First-principles data

formula, space group, case, functional, remark, result, experimental value
AlGa5N5P, P1, -, PBEsol+D3, doubtful: it includes the strain energy of another functional's geometry, formation energy -0.7 eV atom⁻¹, -
Ba5P4, Cmce, "(001) surface, 12.5 Å film", HSE12s, -, calculated bandgap energy 1.0 eV, -
AgGaS3Zn, Cm, "(010) surface, 9.5 Å film", HSE, -, surface energy γ 0.3 J/m², -
CoFeNi, P4/mmm, "(110) surface, 6.9 Å film", r²SCAN, -, average nearest-neighbor distance 2.434 Å; slab thickness d between the centres of the outermost atoms 5.238 Å; min. internuclear distance 2.410 Å, -
O4SiZn2, I-42d, -, r²SCAN, -, length of lattice vector a 7.013 Å; lattice constant c 6.442 Å, "a = 7.007, c = 6.464 Å (diffraction structure refinement)"
Mg2HfSnO6, R3, "neutral Sn-on-Hf antisite, 40-atom cell", HSE, -, calculated max. energy gap near E_F 5.174 eV; calculated E_gap (HOMO-LUMO) 5.174 eV, -
VMo3, Fm-3m, "(110) surface, 6.5 Å film", r2SCAN+SOC, doubtful, density of states within about 0.2 eV of the Fermi energy 1.109 states/eV per atom, -
Sr2SiO4, I4/mmm, -, N12, -, CBM effective mass 0.55 mₑ, -